DFT results

FeNiB2 (Pmc21) was studied in GGA-PBEsol, where its cell length a equals 3.039 Å, its length of lattice vector b equals 3.902 Å, its cell length c equals 5.179 Å, its density equals 7.363 g/cc and its average nearest-neighbour interatomic distance equals 1.950 Å.

Within MACE-MPA-0 (machine-learned potential), K$_{3}$Re$_{2}$OBr$_{10}$ (I4/mmm, tetragonal) (-1% uniaxial strain along [001]) is found to have a ΔE vs. the undeformed cell of 0.122 meV/atom and a uniaxial stress (tension positive) of -0.114 GPa.

Within HSE03, MnSnO$_{3}$ (R$\bar{3}$, rhombohedral) (on the lattice of MnGeO3) is found to have a calculated band gap of 2.27 eV.

Cd3CSe (Pmmm) (on the lattice of Cd3CTe) was studied in GGA-PBE, where its DOS within ~0.2 eV of E$_{F}$ equals 0.211 states/eV per atom.

Experiment gives unstrained HfSi (Pnma) a volume of 16.97 Å³/atom (diffraction). Within MACE-MPA-0 (machine-learned potential), FeB-type HfSi (Pnma) (+2% uniaxial strain along [100]) is found to have an atomic volume of 17.2 Å³/atom.

ordered Hf$_{0.2}$Zr$_{0.8}$N (I4/m, tetragonal) (-0.5% uniaxial strain along [001]) was studied in GGA-PBEsol, where its DOS within ~0.2 eV of E$_{F}$ equals 0.315 states/eV per atom, its ΔE vs. the undeformed cell equals 0.616 meV/atom and its uniaxial stress (tension positive) equals -3.052 GPa.

Within MACE-MPA-0 (machine-learned potential), MnFe$_{2}$Co (Immm, orthorhombic) is found to have an incompressibility of 145 GPa.

TaC (P6$_{3}$/mmc, hexagonal) was studied in GGA-PBEsol, where its DOS within ~0.2 eV of E$_{F}$ equals 0.423 states/eV per atom and its avg. Fermi velocity v$_{F}$ equals 6.329 10⁵ m/s.

BaPbSn$_{2}$O$_{6}$ (P4/mmm, tetragonal) (+0.8% biaxial strain in the (001) plane) was studied in HSE06@PBE, where its calculated band gap equals 2.23 eV.

Within rev-vdW-DF2, ordered W$_{0.5}$Mo$_{0.5}$Se$_{0.25}$Te$_{1.75}$ (P3m1, trigonal) (-2% biaxial strain in the (0001) plane) is found to have a cell length a of 3.446 Å, a cell length c of 28.27 Å, a density of 8.748 g/cc, an average nearest-neighbour interatomic distance of 2.699 Å, a shortest W–neighbor distance in the first coordination shell of 2.565 Å and a longest W–neighbour distance in the first coordination sphere of 2.736 Å.

Within GGA-PBE, ordered Ga$_{0.5}$Al$_{0.5}$N (P3m1, trigonal) (-1% biaxial strain in the (0001) plane) is found to have an out-of-plane strain normal to (0001) of 0.469 %.

Co3Ni4Cu (P4mm) (+1% uniaxial strain along [100]) was studied in GGA-PBE, where its cell length c equals 14.12 Å, its density equals 8.916 g/cc, its average nearest-neighbour interatomic distance equals 2.469 Å, its shortest Co–neighbor distance in the first coordination shell equals 2.432 Å, its longest Co–neighbour distance in the first coordination sphere equals 2.569 Å and its mean ε$_{trans}$ equals -0.287 %.